Crystal & Symmetry & System & experiment & Functional & Remark & Work function [eV] \\
\hline
B20 nickel monosilicide(001) slab & P2$_1$3 & 6.7-Å-thick slab & NiSi (Pnma): work function 4.84 eV (approximate value) & DFT (PBEsol) & - & 4.67 \\
B2 ScAg(110) slab & Pm-3m & 7.2-Å-thick slab & - & DFT (PBEsol) & - & 3.60 \\
hexagonal WSn$_2$(0001) slab & P6$_2$22 & 12.5-Å-thick slab & - & DFT (PBEsol) & - & 4.10 \\
α-chromium(111) slab & - & 4.9-Å-thick slab & Cr (bcc, Im-3m): work function 4.58 eV (photoelectric) & WC & - & 4.19 \\
tetragonal RuIrGaAl(110) slab & P4mm & 8.5-Å-thick slab & - & DFT (PBE) & - & 4.83 \\
hafnium monosilicide (HfSi) & - & film, in (10-10) orientation,, around 13 angstroms thick, outermost silicon swapped out for aluminum & - & DFT (PBE) & - & 4.10 \\
orthorhombic PtPdAuIn(110) slab & Pmm2 & 7.1-Å-thick slab & - & vdW-DF2 & - & 4.85 \\
monoclinic RuNiGeSi(100) slab & P2$_1$ & 4.7-Å-thick slab & - & DFT (PBEsol) & - & 4.46 \\
tetragonal barium disilicide (BaSi$_2$) & I4$_1$/amd & (110)-oriented surface, 6.6-Å-thick slab & - & r2SCAN+rVV10 & - & 3.11 \\
rhombohedral Ru$_2$NiCu(11-20) slab & R-3m & 5.2-Å-thick slab & - & DFT (PBEsol) & - & 4.62 \\
rhombohedral SnZnSe$_2$ & R3m & free-standing 2D crystal, 4-layer slab & - & revPBE+D3(BJ) & doubtful & 3.86 \\
tetragonal Hf$_2$Pd(110) slab & I4/mmm & 11.5-Å-thick slab & - & r2SCAN meta-GGA & - & 3.99 \\
FeSb2 & - & (010) film, about 13 Å thick, with As for the outermost Sb & - & DFT (PBEsol) & - & 4.63 \\
hexagonal BaTl$_2$(10-10) slab & P6$_3$/mmc & 4.5-Å-thick slab & - & DFT-LDA & - & 3.01 \\
tetragonal CuAuSn(001) slab & I4/mmm & 6.5-Å-thick slab & - & DFT-LDA & - & 4.72 \\
MoPt & - & film, in (100) orientation,, ~9 Å thick ({0001} of the parent hexagonal lattice) & - & DFT (PBE) & - & 5.12 \\
cubic YHg(110) slab & Pm-3m & 13.0-Å-thick slab & - & r2SCAN meta-GGA & - & 3.66 \\
tetragonal LiAlSi(001) slab & P4/nmm & 19.9-Å-thick slab & - & rev-vdW-DF2 & - & 3.38 \\
orthorhombic TiTaSi$_4$(010) slab & Amm2 & 3.5-Å-thick slab & - & DFT (PBE) & - & 4.82 \\
orthorhombic tungsten diphosphide(010) slab & - & 5.6-Å-thick slab & - & DFT (PBE) & - & 5.01 \\
1H-CaAlSi(11-20) slab & - & 10.5-Å-thick slab & - & DFT (PBEsol) & - & 4.16 \\
delta-NbNi$_3$(100) slab & - & 4.2-Å-thick slab & - & DFT (PBEsol) & - & 4.90 \\
MgW & - & (100) film, about 12 Å thick, with In for the outermost Mg & - & DFT (PBE) & - & 3.97 \\
IrPd2 & Cmmm & (010) surface, 17.4 Å film & - & DFT (PBE) & - & 5.32 \\
HfZrC & Pmn21 & (100) surface, 10.0 Å film & - & r2SCAN meta-GGA & - & 3.07 \\
trigonal Nb$_2$CN(11-20) slab & P3m1 & 4.9-Å-thick slab & - & DFT (PBE) & - & 3.87 \\
monoclinic TaSnS$_3$Se & Pm & free-standing 2D crystal, 1-layer slab & - & PBE+D3(BJ) & - & 5.36 \\
SnPbGe2 & P3m1 & (11-20) surface, 6.7 Å film & - & DFT (PBE) & - & 4.68 \\
cubic copper disulfide (CuS$_2$) & Pa-3 & (001)-oriented surface, 5.8-Å-thick slab & - & DFT (PBE) & - & 5.30 \\
monoclinic ZrPtP$_2$F$_2$ & Pm & free-standing 2D crystal, 1-layer slab & - & DFT-LDA & doubtful & 5.03 \\
B1 titanium carbide(001) slab & - & 17.2-Å-thick slab & work function 3.8 eV ((001) face, experiment quoted from Oshima et al.) & r2SCAN meta-GGA & - & 4.57 \\
trigonal CrMo$_3$C$_2$N$_2$(11-20) slab & P-3m1 & 4.2-Å-thick slab & - & DFT (PBEsol) & - & 4.17 \\